First-principles data

Q: What does GGA-PBEsol give for CaAl2CGe in P3m1?
A: The density of states within about 0.2 eV of the Fermi energy is 0.207 states/eV per atom.

Q: What does GGA-PBE give for cubic molybdenum monocarbide in Fm-3m, cubic?
A: The density of states within about 0.2 eV of the Fermi energy is 0.657 states/eV per atom and the ⟨v_F⟩ is 5.663 10⁵ m/s.

Task: estimate the vdW-DF-cx result for trigonal PtSTe in P3m1, trigonal (external pressure of 0.5 GPa).
Answer: density of states within about 0.2 eV of the Fermi energy 0.286 states/eV per atom and ⟨v_F⟩ 4.853 10⁵ m/s

Q: What does rSCAN give for tetragonal CaIPSr in P4/mmm, tetragonal?
A: The density of states within about 0.2 eV of the Fermi energy is 0.073 states/eV per atom.

Q: What does GGA-PBEsol give for BaMnO2S in P4/mmm (on the lattice of BaTiO2S)?
A: The density of states within about 0.2 eV of the Fermi energy is 0.675 states/eV per atom, the electron spin polarization in an energy window around E_F is 54.70 % and the maximum local spin moment is 3.117 μB.

Q: What does DFT-LDA give for MgSc7 in P-6m2 (-2.4% biaxial strain in the (0001) plane)?
A: The density of states within about 0.2 eV of the Fermi energy is 1.901 states/eV per atom, the strain-induced change in total energy is 9.937 meV/atom and the mean biaxial stress (tension positive) is -2.968 GPa.

Q: What does GGA-PBE give for tetragonal CoNiSi4 in P4/mmm, tetragonal (+1% uniaxial deformation along [001])?
A: The density of states within about 0.2 eV of the Fermi energy is 0.204 states/eV per atom, the strain-induced change in total energy is 0.295 meV/atom and the axial stress under uniaxial loading (tensile positive) is 1.089 GPa.

Task: estimate the GGA-PBE result for MoOSe in P4/nmm.
Answer: density of states within about 0.2 eV of the Fermi energy 0.606 states/eV per atom, isotropic shear modulus μ (Hill approximation) 13.30 GPa, polycrystalline Young's modulus (Hill) 35.69 GPa, elastic constant C11 149.8 GPa, elastic constant C12 110.9 GPa and elastic constant C13 4.76 GPa

Task: estimate the rSCAN result for tetragonal InZn2Zr in P4/mmm, tetragonal.
Answer: density of states within about 0.2 eV of the Fermi energy 0.320 states/eV per atom and ⟨v_F⟩ 6.506 10⁵ m/s

Task: estimate the GGA-PBEsol result for Cs2VCl3Br3 in R3m (at 3 GPa).
Answer: density of states within about 0.2 eV of the Fermi energy 0.673 states/eV per atom, electron spin polarization in an energy window around E_F 100 % and maximum local spin moment 0.929 μB

Q: What does r²SCAN give for trigonal NbPt2S2Te4 in P3m1, trigonal ((0001)-plane biaxial strain: -1%)?
A: The density of states within about 0.2 eV of the Fermi energy is 0.536 states/eV per atom.

Q: What does rev-vdW-DF2 give for Sn2AsBr in Amm2 (+3% uniaxial strain along [100], other dimensions held) (remark: doubtful)?
A: The density of states within about 0.2 eV of the Fermi energy is 0.088 states/eV per atom.

Q: What does GGA-PBE give for monoclinic As4CaNi4Sr in C2/m, monoclinic (+1% uniaxial deformation along [100])?
A: The density of states within about 0.2 eV of the Fermi energy is 0.523 states/eV per atom.

Task: estimate the rSCAN result for tetragonal Cu (copper) in I4/mmm, tetragonal (external pressure of 9 GPa).
Answer: density of states within about 0.2 eV of the Fermi energy 0.278 states/eV per atom and ⟨v_F⟩ 11.65 10⁵ m/s

Task: estimate the GGA-PBEsol result for tetragonal CNTi4 in I-4m2, tetragonal (+1% uniaxial deformation along [100]).
Answer: density of states within about 0.2 eV of the Fermi energy 0.534 states/eV per atom, strain-induced change in total energy 1.313 meV/atom and axial stress under uniaxial loading (tensile positive) 3.583 GPa

Q: What does optB88-vdW give for NbWSe3Te in P3m1 (+1.5% biaxial strain in the (0001) plane)?
A: The density of states within about 0.2 eV of the Fermi energy is 0.596 states/eV per atom.

Task: estimate the r²SCAN result for W6Mo in Fmmm.
Answer: density of states within about 0.2 eV of the Fermi energy 0.434 states/eV per atom

Task: estimate the GGA-PBEsol result for tetragonal CoFeNi6 in P4/mmm, tetragonal.
Answer: density of states within about 0.2 eV of the Fermi energy 1.286 states/eV per atom, electron spin polarization in an energy window around E_F -75.89 % and maximum local spin moment 2.798 μB

Q: What does GGA-PBEsol give for CoNi3SiGe3 in Pm?
A: The density of states within about 0.2 eV of the Fermi energy is 0.322 states/eV per atom.

Task: estimate the GGA-PBEsol result for rutile ruthenium dioxide (+1% uniaxial deformation along [001]).
Answer: density of states within about 0.2 eV of the Fermi energy 0.549 states/eV per atom, strain-induced change in total energy 1.283 meV/atom and axial stress under uniaxial loading (tensile positive) 4.193 GPa

Q: What does DFT-LDA give for orthorhombic AgCu5Sn2 in Pmm2, orthorhombic (biaxially strained by +1.6% in the (001) plane, cell otherwise fixed)?
A: The density of states within about 0.2 eV of the Fermi energy is 0.252 states/eV per atom.

Task: estimate the GGA-PBE result for rhombohedral S6TeW in R-3, rhombohedral.
Answer: density of states within about 0.2 eV of the Fermi energy 0.502 states/eV per atom

Q: What does GGA-PBE give for hexagonal MoRu in P-6m2, hexagonal ((0001)-plane biaxial strain: +2.4%)?
A: The density of states within about 0.2 eV of the Fermi energy is 1.115 states/eV per atom, the ⟨v_F⟩ is 4.327 10⁵ m/s, the strain-induced change in total energy is 27.72 meV/atom and the mean biaxial stress (tension positive) is 11.47 GPa.

Task: estimate the GGA-PBE result for orthorhombic GeSiVZr in Pmm2, orthorhombic ((001)-plane biaxial strain: +2.4%).
Answer: density of states within about 0.2 eV of the Fermi energy 0.891 states/eV per atom, strain-induced change in total energy 11.96 meV/atom and mean biaxial stress (tension positive) 4.647 GPa

Q: What does GGA-PBE give for tetragonal Co6NbTa in P4/mmm, tetragonal ((001)-plane biaxial strain: -1.6%)?
A: The density of states within about 0.2 eV of the Fermi energy is 0.931 states/eV per atom.

Q: What does GGA-PBEsol give for cubic calcium ferrate(IV)?
A: The density of states within about 0.2 eV of the Fermi energy is 0.225 states/eV per atom, the electron spin polarization in an energy window around E_F is -33.71 % and the maximum local spin moment is 2.746 μB.
Measurements on CaFeO3 (Pnma) find an ordered moment of 3.5 μB (for Fe, the larger of two Fe moments, in a spiral model, at 15 K, by neutron diffraction, on a powder).

Q: What does PBE+D3(BJ) give for monoclinic GeSe4Sn in P2/m, monoclinic (under uniaxial strain of +2% in the [001] direction, other dimensions fixed) (remark: doubtful)?
A: The density of states within about 0.2 eV of the Fermi energy is 0.139 states/eV per atom.

Q: What does GGA-PBE give for a two-dimensional crystal of VTe2 (vanadium ditelluride) (+2.25% in-plane uniaxial strain perpendicular to the shortest lattice vector, other dimensions fixed) (remark: doubtful)?
A: The density of states within about 0.2 eV of the Fermi energy is 0.667 states/eV per atom and the electron spin polarization in an energy window around E_F is 32.96 %.

Task: estimate the GGA-PBEsol result for rhombohedral AsGaPSb in R3m, rhombohedral (at the lattice parameters of GaAlPAs).
Answer: density of states within about 0.2 eV of the Fermi energy 0.484 states/eV per atom and ⟨v_F⟩ 7.853 10⁵ m/s

Q: What does GGA-PBE give for antiperovskite CMn3Zn (remark: doubtful)?
A: The density of states within about 0.2 eV of the Fermi energy is 0.589 states/eV per atom and the electron spin polarization in an energy window around E_F is -45.24 %.

Task: estimate the GGA-PBE result for tetragonal FeSiY in P4/nmm, tetragonal.
Answer: density of states within about 0.2 eV of the Fermi energy 0.879 states/eV per atom

Q: What does GGA-PBEsol give for monoclinic AgW3 in P2/m, monoclinic?
A: The density of states within about 0.2 eV of the Fermi energy is 0.655 states/eV per atom.